According to PBEsol, CaMg3As2N6 (P1) has a computed band-gap energy of 2.50 eV.
At the LDA level, galena (PbS) (Fm-3m) (+3% uniaxial strain along [110], other dimensions held) shows a computed band-gap energy of 0.00 eV. In the lab, unstrained PbS (Fm-3m) shows a band gap of 0.41 eV (powder, diffuse reflectance).
At the PBEsol level, Au3Al (P6_3/mmc) shows a computed band-gap energy of 0.00 eV.
At the DD-r2SCANH level, Mg3Cd2O5 (C2/m) shows a computed band-gap energy of 4.14 eV.
According to optB86b-vdW, SrCdZn2Si2 (P-3m1) has a computed band-gap energy of 0.00 eV.
At the PBEsol+DMFT level, ZrTiGe2Te2 (P4mm) shows a computed band-gap energy of 0.00 eV.
According to HSE06, β-Y2Si2O7 (C2/m) has a computed band-gap energy of 6.61 eV.
According to HISS+SOC, V3W (P4/mmm) has a computed band-gap energy of 0.00 eV.
According to r2SCAN+D3(BJ)-ATM, YP5 (P21/m) has a computed band-gap energy of 0.31 eV.
At the optB88-vdW level, Ba2CdF6 (Immm) shows a computed band-gap energy of 4.69 eV.
At the QSGW level, MgSiO3 (P21/m) shows a computed band-gap energy of 9.36 eV. When MgSiO3 (enstatite, Pbca) is measured, the band gap is 8.8 eV (300 K, normal-incidence specular reflectance).
At the HSE06 level, K3F2Br (Immm) ([100] axis strained uniaxially by +1.5%) shows a computed band-gap energy of 5.83 eV.
At the GW (G0W0@r2SCAN) level, Ge2Te5 (C2/m) shows a computed band-gap energy of 0.32 eV.
At the HISS level, Sr2ZrO3F2 (P4/nmm) (in the Sr2TiO3F2 lattice) shows a computed band-gap energy of 6.30 eV.
According to DD-r2SCANH, gallium(III) sulfide (Ga2S3) (Pbcn) has a computed band-gap energy of 1.73 eV. As measured, Ga2S3 (Cc) has a band gap of 3.2 eV.
According to HSE12s, PdPt5Cu2 (I4/mmm) has a computed band-gap energy of 0.00 eV.